| compound | symmetry | system | method | remark | result | experiment |
|---|---|---|---|---|---|---|
| WTiO4 | P2/c, monoclinic | - | DFT-LDA | doubtful: the average over energy may be far from the value at the Fermi level itself, and can even change the other way | density of states within about 0.4 eV of the Fermi energy 0.362 states/eV per atom | - |
| SnReSe4 | P-3m1, trigonal | pressure: 0.5 GPa | DFT-LDA | - | density of states within about 0.2 eV of the Fermi energy 0.511 states/eV per atom; spin polarization ratio near the Fermi energy 38.18 %; maximum local spin moment 0.810 μB | - |
| CoNiGe2 | Pmc21, orthorhombic | +1% [010] uniaxial strain, lateral dimensions fixed | DFT-LDA | - | calculated band-gap energy 0.0 eV | - |
| ordered Mg0.2Zn0.8O | R3m, rhombohedral | - | MACE-MPA-0+D3(BJ) (machine-learned potential) | - | formation energy from the elements -1.8 eV atom⁻¹ | - |
| GaPNSb | P3m1 | on the lattice of GaBNSb | DFT-LDA | - | density of states within about 0.2 eV of the Fermi energy 0.296 states/eV per atom; avg. Fermi velocity v_F 5.456 10⁵ m/s | - |
| Zn5SSe2Te2 | Imm2 | -2.4% uniaxial strain along [100], other dimensions held | r2SCAN meta-GGA | - | m_h* (harmonic average over directions) 0.281 m_0; energy difference ΔE with respect to the unstrained lattice 5.070 meV per atom; applied uniaxial stress (σ > 0 for tension) -2.723 GPa | - |
| tungsten | - | - | WC | - | second-order elastic constant C44 148.5 GPa; polycrystalline Poisson's ratio ν (Hill average) 0.294; polycrystalline longitudinal sound velocity 5.226 km s⁻¹; transverse sound velocity v_t of the polycrystalline aggregate 2.824 km s⁻¹; θ_D from elastic constants 373.9 K | C44 = 152 GPa (cubic, single crystal), Poisson's ratio = 0.28 (bcc), longitudinal speed of sound = 5221 m/s (293 K, annealed), transverse speed of sound = 2.887 km/s (293 K), Debye temperature = 310 K (bcc, 298 K) |
| SnWS3Se | P3m1, trigonal | - | HSE06 hybrid DFT | doubtful: the step to a band edge, which was taken from another method's bands, may not hold here | calculated band-gap energy 0.3 eV | - |
| L12 Pt3Sn | Pm-3m, cubic | pressure: 2.5 GPa | r2SCAN meta-GGA | - | density of states within about 0.2 eV of the Fermi energy 0.279 states/eV per atom; avg. Fermi velocity v_F 3.287 10⁵ m/s; melting temperature 1416 K | Pt3Sn (Pm-3m) at ambient pressure: melting point = 1675 K (polycrystal, differential thermal analysis) |
| B2 TiZn | Pm-3m, cubic | - | GGA-PBEsol | - | volume per atom 15 A^3/atom | - |
| stishovite (silica) | - | pressure: 8 GPa | non-SCC DFTB (tight binding) | - | volume per atom 7 A^3/atom | SiO2 (P42/mnm) at ambient pressure: volume = 7.76 Å³/atom (diffraction) |
| ordered PdNiSi0.5Ge1.5 | Pm, monoclinic | uniaxial strain ε = +3% along [100] | GGA-PBEsol | - | calculated band-gap energy 0.0 eV | - |
| Bi4O4SeTe | C2/m, monoclinic | uniaxial strain ε = +1.5% along [001] | GGA-PBE | - | volume per atom 20 A^3/atom | - |
| NbS2 | P63/mmc | on the lattice of NbSe2 | rVV10 | - | second-order elastic constant C33 8.51 GPa; second-order elastic constant C44 4.11 GPa; polycrystalline Poisson's ratio ν (Hill average) 0.210 | - |
| Si5GeN8 | Pm | +3% uniaxial strain along [100], other dimensions held | GGA-PBEsol | doubtful | energy difference ΔE with respect to the unstrained lattice 10.23 meV per atom | - |
| ordered CdSe0.5Te0.5 | P-4m2, tetragonal | - | GGA-PBE | - | Voigt–Reuss–Hill shear modulus 14.01 GPa; Young's modulus E in the Hill approximation 37.57 GPa; relative total energy (R3m phase taken as zero) -3.41 meV per atom | - |
| LaAl4 | I4/mmm, tetragonal | - | GGA-PBEsol | without LO-TO splitting | ω_max(Γ) 380 cm-1 | - |
| B2 HfCo | - | pressure: 12 GPa | GGA-PBEsol | not the ground state; doubtful | magnetization M 0.0 Bohr magnetons per atom | - |
| TaNb2C3 | P-3m1 | +3.6% uniaxial strain along [0001] | GGA-PBE | - | volume per atom 11 A^3/atom | - |
| ZrTi3Si3Ge | Pm | -0.8% biaxial strain in the (001) plane | GGA-PBEsol | - | maximum distance from Zr to its first-shell neighbors 2.922 Å; out-of-plane strain normal to (001) 0.727 % | - |
| NaCl-type lithium bromide | - | - | GGA-PBEsol | - | bulk modulus B 29 GPa | bulk modulus = 23.8 GPa |
| skutterudite CeRu4P12 | - | pressure: 2 GPa | r2SCAN meta-GGA | - | lowest zone-centre optic mode frequency (negative when imaginary) 86.73 cm-1 | - |
| gallium arsenide | P63/mmc, hexagonal | - | GGA-PBEsol | - | density of states at the Fermi energy 0.407 states/eV per atom; avg. Fermi velocity v_F 8.427 10⁵ m/s; E − E_ZB 276.7 meV per atom | - |
| FeCo2 | P-6m2, hexagonal | biaxial ε_∥ = -2.4%, (0001) plane | EAM (force field) | - | energy difference ΔE with respect to the unstrained lattice 14.77 meV per atom; average in-plane stress (tensile positive) -9.534 GPa | - |
| Sn2SSe3 | P3m1 | - | PBE+D3(BJ) | - | volume per atom 25 A^3/atom | - |
| CdSnO2 | - | two-dimensional structure | GGA-PBE | doubtful | ionization energy 3.7 eV | - |
| ZrMo2O8 | C2/c | +3% biaxial strain in the (010) plane, other dimensions held | GGA-PBE | - | m_h* (harmonic average over directions) 2.080 m_0; average in-plane stress (tensile positive) 6.778 GPa | - |
| Ta2RuNiSi2 | R-3m, rhombohedral | - | PET-OMat-S (machine-learned potential) | without LO-TO splitting | ω_max(Γ) 273 cm-1 | - |
| bismuth telluride | - | two-dimensional structure | HSE06@PBE | - | E_vac − E_CBM 4.1 eV | - |
| Co2PtPd | Pmmm | spins alternating (001) planes | GGA-PBE | - | magnetization M 0.0 Bohr magnetons per atom | - |
| rock salt lithium chloride | - | biaxial ε_∥ = -2%, (001) plane | PET-MAD-S 1.6 (machine-learned potential) | - | lowest zone-centre optic mode frequency (negative when imaginary) 144.5 cm-1 | - |
| Ga5AlSb6 | Cm, monoclinic | - | GGA-PBE | - | volume per atom 30 A^3/atom | - |